Computed values

gallium(II) sulfide [R3̄m, No. 166], uniaxial strain ε = -1% along [112̄0] / rev-vdW-DF2 / volume per atom 21.8 A^3/atom; vs measured: unstrained GaS (P63/mmc): volume = 21.57 Å³/atom (diffraction)
NiPdSi4 [P4/mmm] / PET-OMat-S (machine-learned potential) / volume per atom 14.8 A^3/atom
Ba₃MgO [Pm3̄m, No. 221], biaxially strained by -2% in the (001) plane / DFT-r2SCAN / volume per atom 34.7 A^3/atom
Ta2NbRu6Pt3 [C2/m] / DFT-PBEsol / volume per atom 14.5 A^3/atom
CoPt₂Ni [P4/mmm, No. 123] / DFT-PBEsol / volume per atom 12.9 A^3/atom
Ag₂HgSnS₂TeSe [P1, No. 1] / rev-vdW-DF2 / volume per atom 27.5 A^3/atom
Ba₆SiGeO₂ [Imm2, No. 44], P = 2 GPa / DFT-HSE06 / volume per atom 29.5 A^3/atom
SrIr₅ [P6/mmm, No. 191] / HSE12 / volume per atom 17.5 A^3/atom